[PET-MAD-S 1.6 (machine-learned potential)] Al4NP2As [P3m1]: bulk modulus B = 92 GPa
[HSE06+D3(BJ)] Hf4ZrS10 [No. 12], +1.5% [010]/[001] shear strain: calculated band-gap energy = 1.76 eV
[LDA] Fe2Co5Ni [I4/mmm], -1% uniaxial strain along [001]: density of states within about 0.2 eV of the Fermi energy = 1.337 states/eV per atom, spin polarization around the Fermi energy = -15.89 %, largest local magnetic moment (spin contribution) = 2.321 μB, magnetocrystalline anisotropy energy (MAE, easy axis positive) = -0.023 meV per atom, magneto-crystalline anisotropy energy (MAE) per volume (positive values favour an easy axis) = -0.365 MJ/m³, orbital part of the moment on the most strongly magnetic element = 0.050 μB
[revTPSS] CsIn3 [I-4m2], -1.5% uniaxial strain along [001] (remark: doubtful: the gap is so narrow that the bands may be crossed or inverted): calculated minimum direct band gap = 0.234 eV
[WC] In3Al4AsBi6 [No. 160], [0001] axis strained uniaxially by +1.6%: calculated band-gap energy = 0.00 eV
[LDA] Cu4I3Cl [P-43m], -1% biaxial strain in the (001) plane: calculated minimum direct band gap = 0.770 eV
[PBEsol] Zr2GeSiO8 [I-4]: atomic volume = 10.1 Å³ per atom
[HSE06] BaTiSe3 [No. 156], lattice parameters set to BaTiS3 values: calculated minimum direct band gap = 1.181 eV; vs measured: unstrained BaTiSe3 (P31c): band gap 0.2 eV (lowest absorption edge in polarised infrared transmission)
[r2SCAN] ScBi3Ru2O9 [No. 12], under an applied pressure of 10 GPa: maximum first-shell bond length around bismuth = 3.005 Å, volumetric strain = -5.773 %
[r2SCAN] ZrTi6Sn4 [No. 166]: atomic volume = 19.3 Å³ per atom
[rev-vdW-DF2] Zr2IClBr4 [Cm], Cm order with 67% unlike pairs (remark: doubtful: it relaxed to a cell whose proportions differ from the given one's by over 8%): atomic volume = 31.4 Å³ per atom
[OFR2] Pb2FeTaO6 [No. 123], biaxial ε∥ = -2.4%, (110) plane (remark: not the ground state): net magnetization = 0.39 Bohr magnetons per atom
[PBEsol] Au3Al [No. 71]: calculated band-gap energy = 0.00 eV
[TPSS] Mg6CdAl [No. 123]: density of states within about 0.2 eV of the Fermi energy = 0.388 states/eV per atom
[LDA] C40 NbSi2 [No. 180]: density of states within about 0.2 eV of the Fermi energy = 0.381 states/eV per atom
[PBEsol] MoRh2 [No. 139] (remark: without LO-TO splitting): ω_max(Γ) = 246 1/cm
[r2SCAN] Ca2Ta2O7 [Fd-3m], -1% uniaxial strain along [110]: directionally averaged hole effective mass (harmonic mean) = 1.760 m_0, E_strained − E_unstrained = 1.239 meV per atom, longitudinal stress in uniaxial tension (+) or compression (−) = -2.775 GPa
[GFN1-xTB (tight binding)] Pb5SnSe6 [No. 164], [0001] axis strained uniaxially by +2%: E_strained − E_unstrained = 1.625 meV per atom, longitudinal stress in uniaxial tension (+) or compression (−) = 1.044 GPa
[PBE0] Cd2LuSbO6 [C2/m]: optical absorption threshold at 10 per micron = 4.959 eV, 589 nm reflectivity = 10.34 %, real refractive index (589 nm) = 1.948, k at 589 nm = 0.000, real refractive index (193 nm) = 2.223, k at 193 nm = 0.338
[HSE12s] Ti5Ir3 [No. 229]: bulk modulus B = 225 GPa
[PBEsol] Na2Al2As3 [No. 14], biaxial ε∥ = -2.4%, (010) plane: atomic volume = 21.7 Å³ per atom; vs measured: unstrained Na2Al2As3 (P21/c): volume 22.70 Å³/atom (diffraction)
[r2SCAN] TaW3NiSi7 [No. 25]: density of states within about 0.4 eV of the Fermi energy = 0.472 states/eV per atom
[rev-vdW-DF2] HNiO2 [Pmn21]: density of states within about 0.2 eV of the Fermi energy = 0.371 states/eV per atom
[PBEsol] CuAgGeS3 [No. 8], biaxial ε∥ = -1.5%, (001) plane: atomic volume = 19.4 Å³ per atom
[r2SCAN-L] Ti4Mn3Rh [No. 123], [110] axis strained uniaxially by -1.5% (remark: doubtful: the average over energy may be far from the value at the Fermi level itself, and can even change the other way): density of states within about 0.2 eV of the Fermi energy = 0.852 states/eV per atom
[r2SCAN+D4+SOC] C12H8AuN5O3 [No. 5]: CBM effective mass = 3.95 m_0
[r2SCAN] Cs2NaNF6 [No. 225], under an applied pressure of 3 GPa: atomic volume = 14.8 Å³ per atom
[r2SCAN] NbWTe4, 2D slab, +0.5% in-plane uniaxial strain perpendicular to the shortest lattice vector: density of states within about 0.2 eV of the Fermi energy = 0.595 states/eV per atom, E_strained − E_unstrained = 0.155 meV per atom, 2D uniaxial stress σ (positive in tension) = 0.410 N/m
[sX-LDA] BaSiF6 [No. 148]: calculated band-gap energy = 10.02 eV
[LDA+U] KTmS2 [No. 166] (remark: doubtful: the run may have ended in a false, metastable or unconverged electronic or spin state): density of states within about 0.2 eV of the Fermi energy = 1.356 states/eV per atom, spin polarization around the Fermi energy = -63.41 %, largest local magnetic moment (spin contribution) = 1.578 μB
[r2SCAN] Pd2InSn [P4/mmm]: calculated band-gap energy = 0.00 eV
[PBEsol] Sr2NiO3Cl [No. 129]: heat of formation = -2.13 eV atom⁻¹